In the lab, Co3W (P63/mmc) shows a volume of 11.69 Å³/atom (diffraction). With PBEsol, we obtain for D019 Co₃W [P6₃/mmc] a volume of 11.1 Å³/atom.
With PBE+D3(BJ), we obtain for PtS₂Se₂Sn [P3m1] (+2.25% shear deformation between [112̄0] and [0001]) an energy relative to the unstrained cell of 0.545 meV/atom and a shear stress of 0.359 GPa.
With GW (G0W0@PBE), we obtain for rhombohedral MoS₂ a calculated band gap of 1.26 eV.
Calculations on Co3Al [P-3m1] with EAM (force field) (remark: not the ground state) yield a volume of 12.2 Å³/atom.
With EAM (force field), we obtain for Al₃Co₃Ti₂ [P4̄m2] (+0.75% (001) biaxial strain) (remark: doubtful: it relaxed to a cell whose proportions differ from the given one's by over 8%) a volume of 14.7 Å³/atom.
With rSCAN, we obtain for In₂O₂Te [I4/mmm] a density of states within about 0.2 eV of the Fermi level of 0.179 states/eV per atom.
With PET-OMAD-S (machine-learned potential), we obtain for wurtzite ZnS [P63mc] a lowest optical phonon at the zone centre (negative if imaginary) of 71.17 cm⁻¹.
With PBE, we obtain for MoP₄TaW₂ [Pmm2] (+3% strain along [100], no Poisson relaxation) a calculated band gap of 0.00 eV.
Calculations on BrPRb₄ [P6̄m2] with r2SCAN (remark: doubtful: it includes the strain energy of another functional's geometry) yield a formation energy of -0.82 eV/atom.
Calculations on Ge₃Si₂Sn [I4̄m2] (-1.5% (001) biaxial strain) with PBEsol yield an energy relative to the unstrained cell of 4.404 meV/atom and a mean in-plane stress, positive in tension of -1.974 GPa.
With revPBE, we obtain for ordered Zr₀.₂₅Ti₀.₇₅O₂ [C222] a calculated band gap of 2.33 eV.
With revPBE, we obtain for CoFe₅Mn₂ [Amm2] a calculated band gap of 0.00 eV.
With revPBE, we obtain for Cu₂Pt [P3̄m1] (+1% (0001) biaxial strain) a density of states within about 0.2 eV of the Fermi level of 0.393 states/eV per atom, a mean Fermi velocity of 7.771 10⁵ m/s, an energy relative to the unstrained cell of 2.574 meV/atom and a mean in-plane stress, positive in tension of 2.865 GPa.
With PET-MAD-S 1.6 (machine-learned potential), we obtain for O₃Se₃Sr₂Ti₂ [Cmmm] a volume of 18.4 Å³/atom.
Calculations on Ge₃NbO₈ [P4̄m2] with PBE (remark: doubtful: it includes the strain energy of another functional's geometry) yield a formation energy of -1.69 eV/atom.
Calculations on lacunar spinel AlMo₄S₈ [F4̄3m] (-0.75% (001) biaxial strain) with PBEsol yield a net magnetic moment of 0.03 μB/atom.
With PBEsol, we obtain for CrF₁₂HfZr₂ [R3̄m] a formation energy of -3.23 eV/atom.
Measurements on unstrained PdH (Fm-3m) find a volume of 8.52 Å³/atom (diffraction). With r2SCAN, we obtain for PdH [Fm-3m] (+1.6% biaxial strain in the (001) plane) a volume of 8.7 Å³/atom.
With HSE06@PBE, we obtain for AsGa₃PSb [Imm2] (+0.5% (001) biaxial strain) a calculated smallest direct gap of 0.981 eV.
With SevenNet-l3i5+D3(BJ) (machine-learned potential), we obtain for Ba2Hf7S16 [R-3] an elastic constant C44 of 33.01 GPa, a Poisson's ratio (Hill average) of 0.322, a longitudinal speed of sound in a polycrystal of 4.503 km/s, a transverse speed of sound in a polycrystal of 2.305 km/s and an elastic Debye temperature of 273.6 K.
Calculations on InGa3N3Sb [P3m1] (-0.5% biaxial strain in the (0001) plane) with rev-vdW-DF2 yield a strain normal to the (0001) plane of 0.138 %.
Calculations on N₂NbOSc [Cmmm] (uniaxial strain ∥ [010]: -1%) with PBE yield a static dielectric constant of 37.0.
With MACE-MPA-0 (machine-learned potential), we obtain for C₆Si₅Sn [R3] (-0.8% (0001) biaxial strain) an energy relative to the unstrained cell of 2.220 meV/atom and a mean in-plane stress, positive in tension of -3.989 GPa.
With PBEsol+D3, we obtain for RbMg2AsSe [I-4m2] (-0.5% biaxial strain in the (001) plane) an energy relative to the unstrained cell of 0.329 meV/atom and a mean in-plane stress, positive in tension of -0.347 GPa.
With WC, we obtain for HfZrO4 [P-4m2] (+1.5% biaxial strain in the (001) plane) a calculated band gap of 3.93 eV.
Calculations on ordered Ba₀.₅Sr₀.₅Au₅ [P6/mmm] (uniaxial strain ∥ [0001]: -0.8%) with PBEsol (remark: doubtful: the k-mesh, or the interpolation on it, may be too coarse) yield a lattice constant a of 5.652 Å, a lattice constant c of 9.100 Å, a mean distance to the nearest neighbour of 2.872 Å, a shortest distance from Au to its first shell of neighbours of 2.790 Å and a longest distance from Au to its first shell of neighbours of 2.826 Å.
As measured, O4TaY (P2/c) has a = 5.108 Å (powder XRD, on the paper's own axes). As measured, O4TaY (M' monoclinic, P2/c) has a density of 7.55 g/cm³ (lightly doped phosphor). Calculations on M'-type O₄TaY with PBEsol yield a density of 7.645 g/cm³, a mean distance to the nearest neighbour of 1.974 Å, a lattice constant a of 5.100 Å, a lattice constant b of 5.419 Å, a lattice constant c of 5.284 Å and a β of the conventional cell of 96.69 °.
Calculations on Al5ZnO8 [F-43m] with PBEsol yield a density of 4.041 g/cm³, a mean distance to the nearest neighbour of 1.910 Å, a lattice constant a of 8.141 Å and a mean distance from the Al site to its first shell of neighbours of 1.934 Å.
With PBE, we obtain for cubic perovskite YAlO3 [Pm-3m] a hole mass (harmonic mean over directions) of 0.752 m_e, a shear modulus (Hill average) of 137.7 GPa, a Young's modulus (Hill average) of 336.5 GPa, an elastic constant C11 of 368.8 GPa and an elastic constant C12 of 117.8 GPa.
With PBEsol, we obtain for TlGaSTe [Pm] a calculated smallest direct gap of 0.402 eV.
Calculations on Fe3Pt2Co3 [P-4m2] (+1% biaxial strain in the (001) plane, other dimensions held) with PBE yield a density of states within about 0.2 eV of the Fermi level of 0.995 states/eV per atom, a spin polarisation near the Fermi level of -64.23 %, a largest spin moment on one atom of 2.829 μB and a mean in-plane stress, positive in tension of 4.060 GPa.
Calculations on L12 Co₃Ti [Pm3̄m] with PBE yield a density of states within about 0.2 eV of the Fermi level of 1.126 states/eV per atom, a mean Fermi velocity of 2.415 10⁵ m/s, a spin polarisation near the Fermi level of -75.06 % and a largest spin moment on one atom of 1.081 μB.